Simulation summary

[r2SCAN] Na2CeO3 in C2/c, monoclinic: V/N = 14.2 Å³ per atom
[r2SCAN] Zn2TeS in I-42d: V/N = 23.7 Å³ per atom
[r2SCAN] YWC2 in Pnma: V/N = 13.0 Å³ per atom
[r2SCAN] Sr6Y2Al4O15 in C2, monoclinic: V/N = 14.4 Å³ per atom
[r2SCAN] TiNi7 in P-6m2, hexagonal: V/N = 11.0 Å³ per atom
[r2SCAN] ErAuGe in P63mc, hexagonal: V/N = 20.3 Å³ per atom
[r2SCAN] Fe5Ga2Ge in I4/mmm, tetragonal: V/N = 12.6 Å³ per atom
[r²SCAN+rVV10] Ba2CdAs2 in Ibam, orthorhombic: V/N = 32.3 Å³ per atom; vs expt.: Ba2CdAs2 (Cmc21): volume 32.18 Å³/atom (150 K, diffraction)
[r2SCAN] La3SnN in Pm-3m, cubic: V/N = 26.7 Å³ per atom
[r2SCAN] AgIrTe4 in P2/m, monoclinic: V/N = 27.4 Å³ per atom
[r2SCAN] La3IrCd3 in Fd-3m, cubic: V/N = 28.4 Å³ per atom
[r2SCAN] Ca2RhCu3 in R-3m, rhombohedral: V/N = 16.8 Å³ per atom
[r²SCAN+rVV10] In2S3 in I41md, tetragonal: V/N = 29.8 Å³ per atom; vs expt.: In2S3 (R-3c): volume 21.83 Å³/atom (diffraction)
[r²SCAN+rVV10] SiS2 in P63mc, hexagonal: V/N = 18.3 Å³ per atom; vs expt.: SiS2 (I-42d): volume 21.34 Å³/atom (diffraction)
[r2SCAN] CrHf15O32 in Cm: V/N = 9.8 Å³ per atom
[r2SCAN] Sn5Te6 in C2/m, monoclinic: V/N = 33.0 Å³ per atom
[r2SCAN] Li2PdSn in F-43m: V/N = 15.9 Å³ per atom
[r2SCAN] Sr2Pt4As2P in I-4m2: V/N = 19.9 Å³ per atom
[r2SCAN] V20Si4C7P in Cmm2, orthorhombic: V/N = 10.8 Å³ per atom
[r²SCAN+rVV10] ordered CuIn0.5Ga0.5Te2 in I-4, tetragonal: V/N = 28.3 Å³ per atom
[PBEsol] TbNi4Cu in Cmmm, orthorhombic: V/N = 13.2 Å³ per atom
[r2SCAN] BaMg2S3 in Immm, orthorhombic: V/N = 23.1 Å³ per atom
[r2SCAN] Ti3AlC2 in P63/mmc, no spin: V/N = 12.7 Å³ per atom
[PBEsol] SnGe3 in P-4m2: V/N = 25.7 Å³ per atom
[r2SCAN] ordered Sn0.75Ge0.25O2 in Immm, orthorhombic: V/N = 11.4 Å³ per atom
[r²SCANh] Sr24W7SeO48 in P-1, triclinic: V/N = 14.1 Å³ per atom
[r²SCANh] Sc7GaAl24N32 in Cmm2, orthorhombic: V/N = 11.3 Å³ per atom
[r2SCAN] PdP in P63/mmc: V/N = 15.6 Å³ per atom
[r2SCAN] Sc6Co5Ru in Immm, orthorhombic: V/N = 15.6 Å³ per atom
[HSEsol] MnIn31O32 in I4mm: V/N = 17.6 Å³ per atom
[r²SCAN+U] SrNiTeO6 in P312, trigonal: V/N = 13.2 Å³ per atom
[r²SCAN+rVV10] BaAs2Se4 in P21/c, monoclinic: V/N = 27.6 Å³ per atom